Calculated properties

compound	space group	system	method	formation energy [eV/atom]	measured
BiCa₂SrN	P4/mmm, tetragonal	-	DFT (r2SCAN)	-1.15	-
Ti3MoAl2	I4/mmm	-	DFT (r2SCAN)	-0.39	-
Rb2NaLiO2	P4/nmm	-	DFT (r2SCAN)	-1.33	-
LiSc2NbO6	R3	-	DFT (r2SCAN)	-3.30	-
YbMg2Bi2	P-3m1	-	r2SCAN+rVV10	-0.65	-
perovskite OsNaO₃	-	no spin	DFT (r2SCAN)	-1.38	-
Cu₂LiO₂	C2/m, monoclinic	-	DFT (r2SCAN)	-1.10	Cu2LiO2 (Pnma): formation enthalpy = -555.8 kJ/mol (powder, 298 K, HCl solution calorimetry at room temperature)
InAu₂Gd₃	P-3m1, trigonal	-	DFT (r2SCAN)	-0.74	-
FeN3O3Cl	P63mc	-	r2SCAN+rVV10	-0.31	-
Hf₂PbBaO₆	R3m, rhombohedral	-	DFT (PBE)	-2.91	-
CuCsSe₄	P2₁, monoclinic	-	DFT (r2SCAN)	-0.51	-
CsGeIO₆	P312, trigonal	-	DFT (PBE)	-1.02	-
GaAgCl₆	P2/c, monoclinic	-	r2SCAN+rVV10	-0.85	-
BiBaCs	P6₃/mmc, hexagonal	-	r2SCAN+rVV10	-0.94	-
AlBO3	C2/c	-	DFT (PBEsol)	-2.76	-
PbCl₂·2H₂O	Cm, monoclinic	-	DFT (r2SCAN)	-1.15	-
MnAcGe	P4/nmm, tetragonal	-	DFT (r2SCAN)	-0.60	-
Ni6ZnSn	Fm-3m	-	DFT (r2SCAN)	-0.10	-
beryllium nitride (Be₃N₂)	R-3c, rhombohedral	-	DFT (PBE)	-0.84	Be3N2 (α, cubic, Ia-3): formation enthalpy = -140.6 kcal/mol, or -1.219 eV/atom (298 K)
Fe₃CuO₆	C2, monoclinic	-	DFT (r2SCAN)	-1.38	-
InGdTl₂Te₄	I-42m, tetragonal	-	r2SCAN+rVV10	-0.75	-
strontium bromide (SrBr₂)	I4₁/amd, tetragonal	-	DFT (r2SCAN)	-2.37	SrBr2 (P4/n): formation enthalpy = -716 kJ/mol (298 K)
TaThLaO₆	Cc, monoclinic	-	DFT (r2SCAN)	-3.72	-
Mo₅Li₄F₁₉	C2/c, monoclinic	-	r2SCAN+U	-2.89	-
MnNi5CuAl	Immm	-	DFT (r2SCAN)	-0.26	-
CaCoAs	Pnma	-	DFT (r2SCAN)	-0.69	-
GaFe₄CoO₈	P2₁, monoclinic	-	r2SCAN+U	-1.71	-
ScRb₃As₂O₆	P-3m1, trigonal	-	DFT (r2SCAN)	-2.14	-
GdTlBr₆	F222, orthorhombic	-	r2SCAN+rVV10	-1.27	-
Fe₂Li₃O₈	C2, monoclinic	-	DFT (PBE)	-1.27	-
AgI	F-43m	-	hybrid DFT (HSE06)	-0.42	formation enthalpy = -14.91 kcal/mol (zinc blende (γ))
CoRuI5	C2/m	-	r2SCAN+U+rVV10	-0.18	-